First-principles data

[mBJ] wurtzite MgO (P63mc): computed band gap = 5.78 eV; vs measured: MgO (phase not stated): band gap = 7.8 eV (bulk value, approximate)
[GGA-PBEsol] ZrGe2C3 (Imm2): computed band gap = 0.79 eV
[HSE12] Ra2SrSeS2 (C2/c): computed band gap = 3.44 eV
[HSE] CaMg2NAs (P4/mmm): computed band gap = 0.62 eV
[RS-DDH] nickel perrhenate (P-3m1), (0001) in-plane biaxial strain of +3%: computed band gap = 5.74 eV
[HSEsol] Nb5Mo (Cmmm), -3.6% uniaxial deformation along [010]: computed band gap = 0.00 eV
[LDA] MgZn5O6 (P-3m1), pressure: 12 GPa: computed band gap = 1.61 eV
[HSEsol] TaMo5 (Cmmm), pressure: 10 GPa: computed band gap = 0.00 eV
[sX-LDA] Be3Hg2ZnS6 (P3m1), (0001) in-plane biaxial strain of -3.6%: computed band gap = 0.39 eV
[GGA-PBEsol] AuCu2VSe4 (P-42m), at the lattice parameters of AgCu2VSe4: computed band gap = 0.58 eV
[r²SCAN] Mo3WO12 (Cm), (001) in-plane biaxial strain of -1.2%: computed band gap = 1.26 eV
[HSE] WZ aluminum arsenide, +1.2% uniaxial deformation along [0001]: computed band gap = 2.33 eV; vs measured: unstrained AlAs (zinc blende, F-43m): band gap = 2.2 eV (300 K)
[HSE] CdZn5Se6 (P3m1), at the lattice parameters of MgZn5Se6: computed band gap = 2.06 eV; vs measured: unstrained CdZn5Se6 (alloy, F-43m): band gap = 2.43 eV (295 K, free-exciton photoluminescence)
[DD-PBE0] LaClBrI (R3m): computed band gap = 4.47 eV
[optB86b-vdW] BaScAgSe3 (Cmcm): computed band gap = 0.91 eV
[OFR2] ZrTiTa2Mo6 (Amm2), (001) in-plane biaxial strain of -0.5%: computed band gap = 0.00 eV
[LDA] Al2SbAs (P-4m2), 1 + 1 superlattice: computed band gap = 0.76 eV
[GGA-PBEsol] rhodium (Im-3m): computed band gap = 0.00 eV; vs measured: Rh (Fm-3m): band gap = 0 eV (a metal, no gap)
[LDA] TaVCu6Zn4 (I4/mmm), +3.6% shear strain between [110] and [001]: computed band gap = 0.00 eV
[HSE] scheelite-type hafnium silicate, (110) in-plane biaxial strain of +2.4%: computed band gap = 6.54 eV; vs measured: unstrained HfSiO4 (amorphous): band gap = 6.0 eV
[GGA-PBEsol] YScNb2O8 (P2): computed band gap = 3.49 eV
[rVV10] SrBi2S4 (R-3m): computed band gap = 0.87 eV
[HISS] MgZnS2 (Pna21), (001) in-plane biaxial strain of +0.5%: computed band gap = 4.53 eV
[HSE] HfMo5Ga2 (P-4m2): computed band gap = 0.00 eV